First-principles data

Within r²SCAN+D3(BJ), C12H16Cl2AuN4O2 (#2) (+1.6% biaxial strain parallel to (001)) (remark: doubtful: the average over energy may be far from the value at the Fermi level itself, and can even change the other way) is found to have a density of states within about 0.4 eV of the Fermi level of 0.074 states/eV per atom.

Within r²SCAN+SOC, BaCaTi2O6 (Pmm2) (+2.4% biaxial strain in the (100) plane) is found to have a calculated band gap of 2.93 eV.

IrPd5Ni6 (#25) was studied in r2SCAN meta-GGA, where its net magnetic moment equals 0.59 μB/atom.

K2NiF4-type Ba2SnO4 was studied in r2SCAN meta-GGA, where its density equals 6.597 g/cm³, its mean distance to the nearest neighbour equals 2.235 Å, its lattice constant a equals 4.159 Å, its lattice constant c equals 13.31 Å and its mean distance from the Sn site to its 6 nearest neighbours equals 2.075 Å. Experimentally, Ba2SnO4 (I4/mmm) has a = 4.14, c = 13.295 Å (K2MgF4 type). Experimentally, Ba2SnO4 (I4/mmm) has a density of 6.4 g/cm³ (nanostructure, experimental, nanocrystalline powder, hydrostatic in toluene).

NaMoIn2F6 (#225) was studied in HSE06 hybrid DFT, where its density equals 4.674 g/cm³, its mean distance to the nearest neighbour equals 2.284 Å, its lattice constant a equals 8.695 Å and its mean distance from the In site to its 12 nearest neighbours equals 3.076 Å.

Ge3Si2C (#8) (under an applied pressure of 12 GPa) was studied in optB88-vdW, where its calculated band gap equals 0.00 eV.

Within RPA@r²SCAN, NbV5C4 (#83) is found to have a formation energy of -0.28 eV/atom.

ScMnAsO (#129) (↑↑↓↓ spin order) was studied in r2SCAN meta-GGA, where its largest spin moment on one atom equals 2.829 μB.

La3Cu3Sb4 (#220) was studied in DFT (PBEsol), where its lattice constant a equals 9.747 Å, its density equals 7.850 g/cm³, its mean distance to the nearest neighbour equals 2.793 Å, its shortest distance from Cu to its first shell of neighbours equals 2.711 Å and its longest distance from Cu to its first shell of neighbours equals 2.984 Å. In experiments on La3Cu3Sb4 (I-43d), a = 9.83 Å.

Within PET-OMat-S (machine-learned potential), Co2FePtNi4Pd4 (P1) is found to have a volume of 13.0 Å³/atom.

Within HSE06 hybrid DFT, Ru3CoCu6Al2 (#8) ([010] axis strained uniaxially by +3%) is found to have a density of states within about 0.4 eV of the Fermi level of 0.354 states/eV per atom, a spin polarisation near the Fermi level of -13.50 % and a largest spin moment on one atom of 2.219 μB.

Within PET-MAD-S 1.6 (machine-learned potential), wurtzite ZnO (P63mc) is found to have a volume of 11.8 Å³/atom. In experiments on it, the volume is 11.90 Å³/atom (293 K, diffraction).

Within DFT (PBEsol), NbFeGa5 (#123) is found to have a volume of 15.0 Å³/atom.

Ba2SnTe3 (#15) was studied in r2SCAN meta-GGA, where its volume equals 41.1 Å³/atom.

In3B2Sb5 (#12) was studied in r2SCAN meta-GGA, where its density equals 6.497 g/cm³, its mean distance to the nearest neighbour equals 2.673 Å, its lattice constant a equals 14.59 Å, its lattice constant b equals 3.436 Å, its lattice constant c equals 11.96 Å and its β of the conventional cell equals 123.8 °.

GaCoF6 (#148) was studied in DFT (PBEsol) (remark: without LO-TO splitting), where its highest zone-center phonon frequency equals 614 cm-1.